We ran r2SCAN meta-GGA on Mo1 N4 Nb1 Ti2 [#160] and found that its volume is 10 Å³ per atom. When Au3 Pt5 [#166] is calculated with r2SCAN meta-GGA, the volume is 16 Å³ per atom. We ran r2SCAN meta-GGA on defect chalcopyrite mercury gallium telluride and found that its volume is 33 Å³ per atom. When Ca1 La2 O4 [#227] is calculated with SCAN, the volume is 18 Å³ per atom. When Ge3 Sn1 Te4 [#47] is calculated with r2SCAN meta-GGA, the volume is 28 Å³ per atom. When NiCN2 (nickel cyanamide) [#194] is calculated with CHGNet 0.3.0 (machine-learned potential) (remark: not the ground state), the volume is 10 Å³ per atom. When it is measured, the volume is 9.98 Å³/atom (293 K, diffraction). We ran EAM (force field) on Pd5 Ti3 [#123] (+2.4% axial strain in the [100] direction) and found that its volume is 16 Å³ per atom. When Al4 Ca2 Ge3 Li1 [#115] is calculated with mBEEF, the volume is 20 Å³ per atom. When Al1 As1 Bi3 Ga3 [#25] is calculated with r2SCAN meta-GGA, the volume is 30 Å³ per atom. When RbPrS2 [R-3m] (-0.75% biaxial strain in the (0001) plane) is calculated with PET-OMat-S (machine-learned potential), the volume is 30 Å³ per atom. In the lab, unstrained RbPrS2 (R-3m) shows a volume of 29.44 Å³/atom (293 K, diffraction). When Ni2Si (dinickel silicide) [#225] is calculated with HSE06 hybrid DFT, the volume is 12 Å³ per atom. As measured, Ni2Si (P63/mmc) has a volume of 10.51 Å³/atom (diffraction). We ran DFT (PBEsol) on In6 N1 Sb5 [#47] and found that its volume is 24 Å³ per atom. We ran DFT (PBEsol) on Cd1 Co6 Li2 Si3 [#65] and found that its volume is 11 Å³ per atom. When Al4 In2 N5 P1 [#156] is calculated with r2SCAN+D4, the volume is 13 Å³ per atom. We ran PET-OMat-S (machine-learned potential) on Ag1 S2 Tl1 [#38] and found that its volume is 27 Å³ per atom. We ran HSE06 hybrid DFT on Ge3 Nb2 Si3 Ta1 [#5] and found that its volume is 15 Å³ per atom. We ran MACE-MPA-0 (machine-learned potential) on As5 B1 Ga2 In2 [#8] and found that its volume is 24 Å³ per atom. We ran DFT-LDA on MoRuCoAl [Pmmm] and found that its volume is 13 Å³ per atom. We ran TM on MnTe (manganese monotelluride) [#194] (remark: not the ground state) and found that its volume is 22 Å³ per atom. In experiments on MnTe (Fm-3m), the volume is 26.73 Å³/atom (diffraction). We ran MACE-MPA-0 (machine-learned potential) on L10 PdHg and found that its volume is 18 Å³ per atom. Experimentally, it has a volume of 16.95 Å³/atom (diffraction). When Hg3 S1 Se5 Zn3 [#156] is calculated with Stillinger-Weber (force field), the volume is 25 Å³ per atom. When Ag2 Mg1 Sn1 [#123] is calculated with HISS, the volume is 20 Å³ per atom. When Be1 P4 Si2 Zn1 [#40] is calculated with DFT (PBEsol), the volume is 18 Å³ per atom. We ran DFT (PBEsol) on Al2 Mo1 Ti3 [#123] (under 2 GPa) and found that its volume is 15 Å³ per atom.